Within LAK, CsF6InPb2 (R3, #146) is found to have a volume of 20.9 Å³/atom.
Within DFT-PBE, AlPb2NbO6 (Pmm2) is found to have a volume of 12.7 Å³/atom.
CdHg2SeTe2 (P3m1, #156) was studied in Stillinger-Weber (force field), where its volume equals 31.9 Å³/atom.
Within DFT-PBE, HgPb6Se8Zn (P2/m, #10) (-2.4% (001) biaxial strain) is found to have a volume of 28.5 Å³/atom.
2H-aluminum monophosphide was studied in PET-OMat-S (machine-learned potential), where its volume equals 20.9 Å³/atom.
Within PET-OMat-S (machine-learned potential), KLaO2 (R-3m) is found to have a volume of 19.0 Å³/atom. In experiments on it, the volume is 18.49 Å³/atom (diffraction).
LiNbF3 (R-3) was studied in DFT-PBEsol, where its volume equals 10.5 Å³/atom.
ordered Mo0.5W0.5 (P4/mmm, #123) was studied in AM05, where its volume equals 15.9 Å³/atom.
Within PET-MAD-S 1.6+D3(BJ) (machine-learned potential), S4SnZr (P2/m, #10) is found to have a volume of 23.0 Å³/atom.
Within revTPSS, C15 CaPd2 (Fd-3m) is found to have a volume of 18.6 Å³/atom.
Al2O6SnSr (I-42m, #121) (P = 6 GPa) was studied in PET-MAD-S 1.6 (machine-learned potential), where its volume equals 10.0 Å³/atom.
InSc2N3 (P-3m1) (+1.6% biaxial strain in the (0001) plane) was studied in SevenNet-0 (machine-learned potential), where its volume equals 12.1 Å³/atom.
CoIrNiTa (Pmmm, #47) was studied in TPSS, where its volume equals 13.0 Å³/atom.
BaCaO6Ti2 (P4mm, #99) was studied in rigid-ion Morse (force field) (remark: doubtful: it relaxed to a cell whose proportions differ from the given one's by over 8%), where its volume equals 12.1 Å³/atom.
N8SiY6Zn (Pm, #6) was studied in WC, where its volume equals 15.6 Å³/atom.
CoF6GaLi (P321, #150) was studied in PBE+U, where its volume equals 11.2 Å³/atom.
ordered Sc0.5Al0.5N (Cm, #8) was studied in DFT-r2SCAN, where its volume equals 12.1 Å³/atom.
SSe5Zn6 (Cm, #8) was studied in optB88-vdW, where its volume equals 23.4 Å³/atom.
Bi2Ni3Sn2 (Cm, #8) (ε_[100] = -1%, uniaxial) was studied in DFT-PBE, where its volume equals 19.9 Å³/atom.
CuInTe2 (R-3m) was studied in DFT-PBEsol, where its volume equals 24.0 Å³/atom. In the lab, CuInTe2 (I-42d) shows a volume of 29.33 Å³/atom (diffraction).
CGeSi2 (Pm, #6) was studied in DFT-PBEsol, where its volume equals 15.8 Å³/atom.
4H-germanium (-1.5% (0001) biaxial strain) was studied in PET-OMAD-S (machine-learned potential), where its volume equals 22.3 Å³/atom. Measurements on unstrained Ge (Fd-3m) find a volume of 22.64 Å³/atom (298 K, diffraction).
Within SevenNet-l3i5 (machine-learned potential), AsCs2PTa (Immm, #71) (remark: doubtful: it relaxed to a cell whose proportions differ from the given one's by over 8%) is found to have a volume of 41.2 Å³/atom.
Within DFT-PBEsol, silver thioaluminate (AgAlS2) (P3m1, #156) (ε_[1-100] = -1%, uniaxial) is found to have a volume of 17.8 Å³/atom. When unstrained AgAlS2 (P3m1) is measured, the volume is 18.14 Å³/atom (diffraction).
Within optB88-vdW, AlBN2 (P-6m2, #187) is found to have a volume of 11.4 Å³/atom.
Within PET-OMAD-S+D3(BJ) (machine-learned potential), BaPbZr2O6 (Amm2) (-3% biaxial strain in the (100) plane) is found to have a volume of 13.6 Å³/atom.
MoReS8W2 (Imm2, #44) (ε_[100] = -1.2%, uniaxial) was studied in PBE+D3(BJ), where its volume equals 17.2 Å³/atom.
Within DFT-r2SCAN, Cu7In4Ni (P-3m1, #164) (P = 4 GPa) is found to have a volume of 14.1 Å³/atom.
CuO3Zn2 (P63mc, #186) was studied in DFT-PBE, where its volume equals 12.2 Å³/atom.
Within DFT-PBEsol, Co3Pt2Cu3 (P4mm) (-3% biaxial strain in the (001) plane) is found to have a volume of 11.8 Å³/atom.
ordered In0.5Ga0.5N (Cm, #8) (-1.2% (010) biaxial strain) was studied in DFT-PBEsol, where its volume equals 13.1 Å³/atom.
Ag3AsSe3 (R3c) (+0.5% biaxial strain in the (0001) plane) was studied in PET-OMAD-S (machine-learned potential), where its volume equals 22.3 Å³/atom. Experiment gives unstrained Ag3AsSe3 (R3c) a volume of 23.06 Å³/atom (diffraction).